Simulation summary

zinc-blende HgSe (space group F-43m)
functional: vdW-DF3-opt2
TO phonon frequency at Γ: 119 cm⁻¹
experiment: zone-centre TO phonon 121 cm⁻¹ (cubic)

trigonal PtSe2 (platinum diselenide) (space group P-3m1)
functional: LDA
unit-cell edge length a: 3.742 Å
lattice parameter c: 4.767 Å
experiment: a = 3.73, c = 5.07 Å (CdI2 type, X-ray diffraction)

tetragonal Nb5Ge3
functional: PET-MAD (a learned potential that was trained on r2SCAN), at its own relaxed structure and not DFT's
ΔH_f: -0.54 eV per atom

AuCu3-type YPt3
functional: vdW-DF3-opt2
ΔH_f: -1.03 eV per atom
experiment: formation enthalpy -347.6 kJ/mol (direct synthesis calorimetry)

spinel CdSc2S4, at the r2SCAN geometry
functional: HSE06
computed VBM–CBM gap: 1.97 eV
experiment: band gap 2.3 eV (spinel)

calcite-type magnesium carbonate
functional: vdW-DF3-opt2
K_0: 112 GPa
experiment: bulk modulus 108 GPa (calcite-type rhombohedral, 300 K, powder XRD in diamond-anvil cell)

rhombohedral Ni3TeO6 (nickel orthotellurate) (space group R3)
functional: optB88-vdW
unit-cell edge length a: 5.136 Å
lattice parameter c: 13.870 Å
experiment: a = 5.11, c = 13.74 Å (trigonal (rhombohedral lattice), corundum-related, 300 K, hexagonal setting, X-ray diffraction)

rock-salt vanadium monoxide
functional: BLYP
local spin moment on V: 1.83 μB

orthorhombic Ba2InSbSe5 (space group Cmc21)
functional: vdW-DF-cx
unit-cell edge length a: 4.297 Å
unit-cell parameter b: 18.885 Å
lattice parameter c: 13.019 Å
experiment: a = 4.305, b = 18.968, c = 13.034 Å (153 K, X-ray diffraction, on the paper's own axes)

bixbyite indium(III) oxide (space group Ia-3)
functional: HSE06
ΔH_f: -1.63 eV per atom
experiment: formation enthalpy -925.8 kJ/mol, or -1.919 eV/atom (298 K, Kubaschewski thermochemical tables)

cubic silver(I) molybdate
functional: RPBE
computed direct band gap: 2.07 eV
experiment: optical gap 3.38 eV (the highest of five samples, the lowest being 3.30 eV, at an unstated temperature, by diffuse reflectance, on a powder)

green phase Y211
functional: HSEsol
ΔH_f: -2.93 eV per atom
experiment: formation enthalpy -2660 kJ/mol (orthorhombic Pnma, 298 K, dissolution calorimetry)

orthorhombic LiMgVO4 (space group Cmcm)
functional: HSE06+D3
static dielectric constant κ: 8.7
experiment: static permittivity 9.1 (microwave dielectric measurement)

orthorhombic osmium diboride (space group Pmmn)
functional: B3LYP
unit-cell edge length a: 2.893 Å
unit-cell parameter b: 4.707 Å
lattice parameter c: 4.106 Å
experiment: a = 4.686, b = 2.873, c = 4.078 Å (orthorhombic OsB2 type, 300 K, Pmmn setting, powder XRD, on the paper's own axes)

cubic NbRh3 (space group Pm-3m)
functional: PBE0
cell volume per atom: 14.2 A^3/atom
experiment: volume 14.34 Å³/atom (diffraction)

rhombohedral bismuth(III) telluride
functional: LAK
longitudinal elastic wave velocity: 2.38 km/s
transverse sound velocity v_t: 1.36 km/s
Debye characteristic temperature: 127 K
experiment: longitudinal speed of sound 2.8 km/s (polycrystal, 300 K, resonant ultrasound), transverse speed of sound 1.55 km/s (polycrystal, 300 K, resonant ultrasound), Debye temperature 155 K (rhombohedral)

tetragonal Fe2As (diiron arsenide) (space group P4/nmm)
functional: AM05
remark: in its own antiferromagnetic order
total magnetic moment per atom: 0.00 Bohr magnetons per atom

cubic Bi4Ge3O12 (BGO) (space group I-43d)
functional: optB86b-vdW
ΔH_f: -1.59 eV per atom

zabuyelite (Li2CO3) (space group C2/c)
functional: HSE06
computed direct band gap: 7.43 eV
experiment: optical gap 7.5 eV (roughly, between 7.1 and 7.6 eV by the onset's assumed shape, at 295 K, by reflection electron energy loss spectroscopy)

rock-salt barium selenide (space group Fm-3m)
functional: vdW-DF3-opt2
K_0: 40 GPa
experiment: bulk modulus 43 GPa (high-pressure x-ray diffraction)

monoclinic TiCl4 (titanium(IV) chloride) (space group P21/c)
functional: r2SCAN+D4
unit-cell edge length a: 9.686 Å
unit-cell parameter b: 6.482 Å
lattice parameter c: 9.706 Å
β: 102.05 degrees

orthorhombic CeSi (cerium monosilicide) (space group Pnma)
functional: optB86b-vdW
ΔH_f: -0.62 eV per atom

tetragonal Bi2O2Se (bismuth oxyselenide) (space group I4/mmm)
functional: RPBE
cell volume per atom: 19.7 A^3/atom
experiment: volume 18.49 Å³/atom (diffraction)

monoclinic K3Ta2AsSe11 (space group Cc), r2SCAN+rVV10 optimized structure
functional: HSE06 with spin-orbit coupling
computed direct band gap: 1.97 eV

wurtzite ZnO (space group P63mc)
functional: r2SCAN
frequency of the highest optical mode at Γ with LO–TO splitting: 567 cm⁻¹
experiment: zone-centre LO phonon 584 cm⁻¹ (wurtzite, E1, Raman)

CeCo3B2 (space group P6/mmm)
functional: revTPSS
ΔH_f: -0.52 eV per atom

trigonal Zn3In2S6 (space group P3m1), r2SCAN+rVV10 optimized structure
functional: LC-ωPBE
computed direct band gap: 5.09 eV
experiment: band gap 2.8 eV (optical absorption)

rock-salt niobium monocarbide (space group Fm-3m)
functional: RPBE
K_0: 290 GPa
experiment: bulk modulus 296 GPa

orthorhombic LaPt (space group Cmcm)
functional: HSEsol
ΔH_f: -1.24 eV per atom
experiment: formation enthalpy -1.03 eV/atom (298 K, high temperature calorimetry)

NaCl-type cesium hydride
functional: optB86b-vdW
aggregate shear modulus: 7.48 GPa
aggregate Young's modulus: 18.2 GPa
Poisson coefficient ν in the isotropic approximation: 0.217
C11: 28.5 GPa
C12: 1.8 GPa
C13: 1.8 GPa

monoclinic CdP4 (cadmium tetraphosphide) (space group P21/c)
functional: PBEsol
unit-cell edge length a: 5.225 Å
unit-cell parameter b: 5.120 Å
lattice parameter c: 7.597 Å
β: 99.15 degrees
experiment: a = 5.27, b = 5.19, c = 7.66 Å (X-ray diffraction, on the paper's own axes)

rock-salt lithium chloride
functional: vdW-DF-cx
TO phonon frequency at Γ: 216 cm⁻¹
experiment: zone-centre TO phonon 191 cm⁻¹ (table mostly at 300 K)